Computed values

Within rev-vdW-DF2, WO2Br2 [Pmma] (under uniaxial strain of +1% in the [100] direction) is found to have a calculated direct band gap of 0.607 eV. CuAsF4 [Cmmm] (under 8 GPa) was studied in MACE-MPA-0 (machine-learned potential), where its cell volume per atom equals 13 Å³ per atom. Within DFT (PBE), AuBi3 [P4/mmm] is found to have a formation enthalpy of 0.2 eV atom⁻¹. Within DFT (PBE), rock-salt InTe (under 4 GPa) is found to have an a of 6.118 angstrom, a theoretical density of 7.033 g/cm³, an average nearest-neighbor distance of 3.059 angstrom, a shortest bond length from In to its first coordination sphere of 3.059 angstrom, a longest In bond length in the first coordination shell of 3.059 angstrom and a (V − V_0)/V_0 of -7.859 %. Measurements on InTe (Fm-3m) at ambient pressure find a = 6.177 Å (298 K). Measurements on InTe (I4/mcm) at ambient pressure find a density of 6.29 g/cm³ (298 K). Within DFT (PBEsol), SnSSe [R3m] (under uniaxial strain of +1.6% in the [1-100] direction) is found to have a cell volume per atom of 25 Å³ per atom. TiAl3-type NbGa3 was studied in DFT (PBEsol), where its lowest optical phonon frequency at Γ (imaginary shown as negative) equals 101.7 cm-1. Ba2CaWS6 [I4/m] ((100) biaxial strain, ε = +1%) was studied in DFT (PBEsol), where its energy relative to the unstrained structure equals 1.281 meV/atom and its average in-plane normal stress (+ tensile, − compressive) equals 0.918 GPa. Within PET-MAD-S 1.6 (machine-learned potential), Y3ScCu4 [Im-3m] is found to have a cell volume per atom of 20 Å³ per atom.